- CuPtCo (space group I4mm): DFT (PBE) formation enthalpy -0.01 eV atom⁻¹
- AlSc<sub>2</sub>P<sub>3</sub> (space group P-6m2): DFT (PBEsol) formation enthalpy -1.00 eV atom⁻¹
- Ga<sub>6</sub>AlYN<sub>8</sub> (space group C2/m): DFT (PBEsol) formation enthalpy -0.45 eV atom⁻¹
- Ag<sub>2</sub>CuTeS<sub>3</sub>I (space group Cm): DFT (PBE) formation enthalpy -0.10 eV atom⁻¹
- HfTaAlC (space group P-3m1): DFT (PBEsol) formation enthalpy -0.65 eV atom⁻¹
- Re<sub>7</sub>Ta<sub>3</sub> (space group P3m1): DFT (PBEsol) formation enthalpy 0.14 eV atom⁻¹
- SbNbO4 (space group P-6m2): DFT (PBE) (remark: doubtful: it includes the strain energy of another functional's geometry) formation enthalpy -1.18 eV atom⁻¹
- Ga3Al5N8 (space group Cm): DFT-LDA (remark: doubtful: it includes the strain energy of another functional's geometry) formation enthalpy -1.32 eV atom⁻¹
- BeMg2S2Se (space group P3m1): MACE-MPA-0 (machine-learned potential) formation enthalpy -1.09 eV atom⁻¹
- BP (space group P6<sub>3</sub>/mmc): rSCAN (remark: doubtful: it includes the strain energy of another functional's geometry) formation enthalpy 0.86 eV atom⁻¹; vs lab value: BP (F-43m): formation enthalpy = -115 kJ/mol (give or take 0.024, from β-rhombohedral boron and white phosphorus, at 298 K, by fluorine combustion calorimetry)
- B<sub>2</sub>NP (space group P3m1): DFT (PBE) formation enthalpy -0.25 eV atom⁻¹
- Sn<sub>3</sub>Si<sub>7</sub> (space group R3m): DFT (PBEsol) formation enthalpy 0.15 eV atom⁻¹
- C14 ScMn2 (space group P63/mmc): DFT (PBE) (remark: doubtful: it includes the strain energy of another functional's geometry) formation enthalpy -0.09 eV atom⁻¹
- zinc-blende TiC (space group F-43m): DFT (PBE) formation enthalpy -0.23 eV atom⁻¹; vs lab value: TiC (Fm-3m): formation enthalpy = -44.1 kcal/mol (298 K)
- NiPtSi (space group F-43m): DFT (PBE) formation enthalpy -0.19 eV atom⁻¹
- CuSrOF (space group P4/nmm): SevenNet-0 (machine-learned potential) formation enthalpy -2.04 eV atom⁻¹
- FeNaRb<sub>2</sub>F<sub>6</sub> (space group Fm-3m): PBE+U formation enthalpy -2.97 eV atom⁻¹
- AlPTe<sub>4</sub> (space group I222): rev-vdW-DF2 formation enthalpy -0.01 eV atom⁻¹
- Ba2TiSnO6 (space group Fm-3m): DFT (PBEsol) formation enthalpy -2.81 eV atom⁻¹
- Sc<sub>4</sub>C<sub>2</sub>Ge (space group R3m): DFT-LDA formation enthalpy -0.24 eV atom⁻¹
- Sn<sub>8</sub>AgSb (space group C222): DFT (r2SCAN) (remark: doubtful: it includes the strain energy of another functional's geometry) formation enthalpy 0.18 eV atom⁻¹
- CuAu-ordered Ga<sub>2</sub>PAs: DFT (r2SCAN) formation enthalpy -0.48 eV atom⁻¹
- ZnMgSe<sub>2</sub> (space group P3m1): PET-MAD-S 1.6 (machine-learned potential) formation enthalpy -1.15 eV atom⁻¹
- C7Si (space group P3m1): r2SCAN+D3(BJ) (remark: doubtful: it includes the strain energy of another functional's geometry) formation enthalpy 0.34 eV atom⁻¹
- BSbO<sub>4</sub> (space group I-4): rSCAN formation enthalpy -1.80 eV atom⁻¹
- NiPd<sub>2</sub>AuSi<sub>4</sub> (space group Pm): DFT (PBEsol) formation enthalpy -0.41 eV atom⁻¹
- Tl<sub>2</sub>SbBi (space group P4/mmm): PET-OMat-S (machine-learned potential) (remark: doubtful: it includes the strain energy of another functional's geometry) formation enthalpy 0.03 eV atom⁻¹
- WAs<sub>2</sub> (space group C2/m): DFT (PBEsol) (remark: doubtful: it includes the strain energy of another functional's geometry) formation enthalpy -0.06 eV atom⁻¹
- FeCl<sub>2</sub>, freestanding sheet: PET-OMat-S (machine-learned potential) formation enthalpy -0.90 eV atom⁻¹
- W<sub>3</sub>GePb<sub>5</sub> (space group Fmm2): DFT (PBE) formation enthalpy 0.88 eV atom⁻¹
- WC-type HfN: DFT (PBE) formation enthalpy -1.29 eV atom⁻¹; vs lab value: HfN (cubic, Fm-3m): formation enthalpy = -88.24 kcal/mol
- Al<sub>2</sub>MnB<sub>6</sub> (space group R-3m): DFT (PBE) formation enthalpy -0.11 eV atom⁻¹